compound & space group & case & method & remark & result & experimental value \\
\hline
ZnAu2GeS2Se2 & C2 & - & HSE06 & - & calculated bandgap energy 1.5 eV & - \\
FeNi5 & No. 123 & - & WC & - & magnetization M 0.9 μB per atom & - \\
GaAl2In2BAs6 & Cm & - & evGW0@r²SCAN & - & calculated bandgap energy 1.0 eV & - \\
WPt3Cu2 & P4/mmm & - & PBEsol & - & in-plane ρ0 × λ (⊥ c) 7.742 10⁻¹⁶ Ω m²; ρλ along the c-axis 14.49 10⁻¹⁶ Ω m²; VRH Poisson's ratio 0.317; isotropic aggregate VP 4.627 km/s; polycrystalline transverse sound velocity 2.397 km/s; elastic-constant Debye temperature TD 332.4 K & - \\
V2Ir3In & No. 123 & - & HSE06 & - & V/N 15 Å^3/atom & - \\
hexagonal LiO & - & shear strain of +4.5% between the [0001] and [11-20] directions & r2SCAN & - & total energy per atom referenced to zero strain 2.090 meV atom⁻¹; τ 1.869 GPa & - \\
AgCuMgSnTe4 & I-4 & -2% uniaxial strain along [001] & HSE06 & - & V/N 32 Å^3/atom & - \\
gamma-InSe & No. 160 & under an applied pressure of 4.5 GPa & HSE06+D3(BJ) & - & V/N 25 Å^3/atom & - \\
Te2Se & No. 160 & -1% isotropic strain within the (0001) plane & HSE06+D3(BJ) & - & calculated bandgap energy 0.8 eV & - \\
BaSrAl4O8 & No. 162 & - & PBEsol+D3 & doubtful: it includes the strain energy of another functional's geometry & formation enthalpy -3.2 eV per atom & - \\
SbGa3N2As2 & No. 156 & - & r2SCAN & - & density of states within about 0.2 eV of the Fermi energy 0.224 states/eV per atom & - \\
LaPdSn & No. 187 & - & r2SCAN & - & density of states within about 0.2 eV of the Fermi energy 0.435 states/eV per atom; mean Fermi velocity ⟨vF⟩ 4.997 10⁵ m/s; Drude plasma energy ħω_p averaged over directions 3.644 eV; free-carrier plasma energy in the ab plane 3.096 eV; Drude plasma frequency for light polarized along c 4.545 eV; ⟨ρλ⟩ (orientational average) 21.43 10⁻¹⁶ Ω m² & - \\
Pt3Pd3GeSi2 & No. 189 & - & PBEsol & - & incompressibility 210 GPa & - \\
ScAl4P5 & No. 82 & - & GW (G0W0 from r²SCAN) & - & calculated bandgap energy 2.7 eV & - \\
CaSrMgMoO6 & No. 216 & - & PBEsol & without LO-TO splitting & highest optical phonon frequency at Γ 854 cm⁻¹ & - \\
In5BiS2Se2Te5 & Cm & - & r²SCAN+D3(BJ) & - & calculated density 6.080 g/cm³; average nearest-neighbor distance ⟨dNN⟩ 2.703 Å; unit-cell parameter a 21.58 Å; lattice constant b 4.132 Å; lattice parameter c 10.46 Å; angle between the a and c axes of the conventional cell 105.8 degrees & - \\
BGa2As2Sb & No. 156 & - & HLE17 & - & calculated minimum vertical band gap 0.837 eV & - \\
HfPd & No. 129 & - & PBEsol & - & formation enthalpy -0.6 eV per atom & HfPd (Cmcm): formation enthalpy = -134.8 kJ/mol (high-temperature mixing calorimetry at 1400 K) \\
Li2SnGeSe2S2 & No. 8 & - & HSE06 & - & calculated bandgap energy 2.4 eV & - \\
Tl2HfBr6 & No. 12 & - & r2SCAN & - & V/N 33 Å^3/atom & - \\
RbPbIrH6 & No. 156 & - & PET-OMat-S (machine-learned potential) & - & formation enthalpy -0.2 eV per atom & - \\
In4Al4NAs7 & No. 160 & under an applied pressure of 2 GPa & HISS & - & calculated minimum vertical band gap 0.367 eV & - \\
MgZnSSe & R3m & -2.4% biaxial strain in the (10-10) plane, other dimensions held & optB86b-vdW+U & - & total energy per atom referenced to zero strain 12.10 meV atom⁻¹; average in-plane normal stress (+ tensile, − compressive) -3.581 GPa & - \\
Mg4ZnO5 & R-3m & at 12 GPa & r2SCAN & - & mean phonon thermal conductivity κph at a temperature of 300 K 24.58 W/mK; lattice contribution to the thermal conductivity normal to the c axis at room temperature 29.93 W/mK; c-axis component of the lattice thermal conductivity tensor at room temperature 13.89 W/mK; mean κ_lat of the monoisotopic crystal at room temperature 26.76 W/mK & - \\